Calculated properties

1. Li-In-Pb compound Li₂InPb in Fm3̄m: MACE-MPA-0 (machine-learned potential) (remark: without LO-TO splitting) top zone-centre optical mode 252 cm-1
2. RuCuAl4 in P4/mmm: MACE-MPA-0 (machine-learned potential) (remark: without LO-TO splitting) top zone-centre optical mode 368 cm-1
3. Pb₄As₂O in I4/mmm: MACE-MPA-0 (machine-learned potential) (remark: without LO-TO splitting) top zone-centre optical mode 143 cm-1
4. wurtzite zinc monoxide in P6₃mc, [112̄0] axis strained uniaxially by -2%: Tersoff (force field) (remark: without LO-TO splitting) top zone-centre optical mode 673 cm-1; vs measured: ZnO (P63mc): highest zone-centre phonon 552 cm⁻¹ (the silent B1 mode, at 10 K, by inelastic neutron scattering, on a single crystal)
5. InGa₄Sb₃As₂ in R3m: PET-OMAD-S (machine-learned potential) (remark: without LO-TO splitting) top zone-centre optical mode 244 cm-1
6. MoSSe in P-3m1, -4.5% biaxial strain in the (0001) plane: PBE+D3(BJ) (remark: without LO-TO splitting) top zone-centre optical mode 456 cm-1; vs measured: MoSSe (Janus 2H-type monolayer, P3m1): highest zone-centre phonon 444 cm⁻¹ (monolayer, 10 K, Raman)
7. CuAu-ordered In₀.₅Ga₀.₅Sb, (001)-plane biaxial strain: +1%: PBE+D3(BJ) (remark: without LO-TO splitting) top zone-centre optical mode 195 cm-1
8. Ga₃AlAs₂Bi₂ in Cm, in the Ga₃AlAs₂Sb₂ lattice: DFT (PBEsol) (remark: without LO-TO splitting) top zone-centre optical mode 366 cm-1